First-principles data

Compound & Symmetry & Theory & Result & lab value \\
\hline
rock-salt PbSe & Fm-3m & the RPA on formation and cohesion (on r²SCAN's orbitals) & cohesive energy E$_{coh}$ from ACFDT-RPA 3.32 eV atom⁻¹; E$_{f}$ (RPA) -0.63 eV atom⁻¹ & cohesive energy = 523 kJ/mol (heats of formation), formation enthalpy = -0.5332 eV/atom (298 K) \\
Mg2TeSe & R3m & the RPA on formation and cohesion (on r²SCAN's orbitals) & cohesive energy E$_{coh}$ from ACFDT-RPA 3.11 eV atom⁻¹; E$_{f}$ (RPA) -1.28 eV atom⁻¹ & - \\
CoP & #62 & the RPA on formation and cohesion (on r²SCAN's orbitals) & cohesive energy E$_{coh}$ from ACFDT-RPA 4.25 eV atom⁻¹ & - \\
gamma′-Ni$_{3}$Al & - & the RPA on formation and cohesion (on r²SCAN's orbitals) & cohesive energy E$_{coh}$ from ACFDT-RPA 4.43 eV atom⁻¹; E$_{f}$ (RPA) -0.427 eV atom⁻¹ & cohesive energy = 4.62 eV per atom (L1_2), formation enthalpy = -153 kJ/mol (298 K, Knudsen effusion mass spectrometry) \\
Tl$_{8}$Pb & #139 & the RPA on formation and cohesion (on r²SCAN's orbitals) & cohesive energy E$_{coh}$ from ACFDT-RPA 2.28 eV atom⁻¹; E$_{f}$ (RPA) 0.03 eV atom⁻¹ & - \\
Fe2CoGa & F-43m & the RPA on formation and cohesion (on r²SCAN's orbitals) & cohesive energy E$_{coh}$ from ACFDT-RPA 4.05 eV atom⁻¹ & - \\
Ba$_{2}$ScO$_{4}$ & #139 & the RPA on formation and cohesion (on r²SCAN's orbitals) & cohesive energy E$_{coh}$ from ACFDT-RPA 5.51 eV atom⁻¹; E$_{f}$ (RPA) -3.03 eV atom⁻¹ & - \\
Y$_{3}$CdN & #74 & the RPA on formation and cohesion (on r²SCAN's orbitals) & cohesive energy E$_{coh}$ from ACFDT-RPA 4.68 eV atom⁻¹; E$_{f}$ (RPA) -0.961 eV atom⁻¹ & - \\
TiNb$_{2}$C$_{3}$ & #164 & the RPA on formation and cohesion (on r²SCAN's orbitals) & cohesive energy E$_{coh}$ from ACFDT-RPA 7.41 eV atom⁻¹ & - \\
Sr(SCN)$_{2}$ & #15 & the RPA on formation and cohesion (on r²SCAN's orbitals) & cohesive energy E$_{coh}$ from ACFDT-RPA 4.94 eV atom⁻¹; E$_{f}$ (RPA) -0.54 eV atom⁻¹ & - \\
ZnAsP & #24 & the RPA on formation and cohesion (on r²SCAN's orbitals) & cohesive energy E$_{coh}$ from ACFDT-RPA 2.60 eV atom⁻¹ & - \\
Ag$_{3}$PS$_{4}$ & #31 & the RPA on formation and cohesion (on r²SCAN's orbitals) & cohesive energy E$_{coh}$ from ACFDT-RPA 3.05 eV atom⁻¹; E$_{f}$ (RPA) -0.23 eV atom⁻¹ & - \\
WAlB & Cmcm & the RPA on formation and cohesion (on r²SCAN's orbitals) & cohesive energy E$_{coh}$ from ACFDT-RPA 6.05 eV atom⁻¹; E$_{f}$ (RPA) -0.31 eV atom⁻¹ & - \\
orthorhombic SrHfO$_{3}$ & #62 & the RPA on formation and cohesion (on r²SCAN's orbitals) & cohesive energy E$_{coh}$ from ACFDT-RPA 6.71 eV atom⁻¹; E$_{f}$ (RPA) -3.66 eV atom⁻¹ & formation enthalpy = -426.26 kcal/mol (298 K) \\
RhB & #194 & the RPA on formation and cohesion (on r²SCAN's orbitals) & cohesive energy E$_{coh}$ from ACFDT-RPA 5.97 eV atom⁻¹; E$_{f}$ (RPA) -0.35 eV atom⁻¹ & - \\
C6H6O8N4 & P-1 & the RPA on formation and cohesion (on r²SCAN's orbitals) & cohesive energy E$_{coh}$ from ACFDT-RPA 4.21 eV atom⁻¹; E$_{f}$ (RPA) -0.24 eV atom⁻¹ & - \\
D022 HfGa3 & I4/mmm & the RPA on formation and cohesion (on r²SCAN's orbitals) & cohesive energy E$_{coh}$ from ACFDT-RPA 4.02 eV atom⁻¹; E$_{f}$ (RPA) -0.39 eV atom⁻¹ & formation enthalpy = -169.6 kJ/mol (298 K, direct synthesis calorimetry) \\
Sc$_{2}$GeSe & #166 & the RPA on formation and cohesion (on r²SCAN's orbitals) & cohesive energy E$_{coh}$ from ACFDT-RPA 4.88 eV atom⁻¹; E$_{f}$ (RPA) -1.36 eV atom⁻¹ & - \\
ScAu8 & I4/mmm & the RPA on formation and cohesion (on r²SCAN's orbitals) & cohesive energy E$_{coh}$ from ACFDT-RPA 3.59 eV atom⁻¹; E$_{f}$ (RPA) -0.236 eV atom⁻¹ & - \\
stibnite Sb$_{2}$S$_{3}$ & - & the RPA on formation and cohesion (on r²SCAN's orbitals) & cohesive energy E$_{coh}$ from ACFDT-RPA 3.04 eV atom⁻¹; E$_{f}$ (RPA) -0.31 eV atom⁻¹ & cohesive energy = 3.12 eV per atom (heats of formation), formation enthalpy = -35.7 kcal/mol (291 K) \\
CaZnGe & P-6m2 & the RPA on formation and cohesion (on r²SCAN's orbitals) & cohesive energy E$_{coh}$ from ACFDT-RPA 2.70 eV atom⁻¹; E$_{f}$ (RPA) -0.523 eV atom⁻¹ & - \\
Sc3MgC4 & Immm & the RPA on formation and cohesion (on r²SCAN's orbitals) & cohesive energy E$_{coh}$ from ACFDT-RPA 5.63 eV atom⁻¹; E$_{f}$ (RPA) -0.43 eV atom⁻¹ & - \\
ilmenite-type ZnSiO$_{3}$ & #148 & the RPA on formation and cohesion (on r²SCAN's orbitals) & cohesive energy E$_{coh}$ from ACFDT-RPA 5.04 eV atom⁻¹; E$_{f}$ (RPA) -2.46 eV atom⁻¹ & ZnSiO3 (phase not stated): formation enthalpy = -294.6 kcal/mol (298 K) \\
SrIr$_{3}$Ge$_{2}$ & #191 & the RPA on formation and cohesion (on r²SCAN's orbitals) & cohesive energy E$_{coh}$ from ACFDT-RPA 5.68 eV atom⁻¹; E$_{f}$ (RPA) -0.516 eV atom⁻¹ & - \\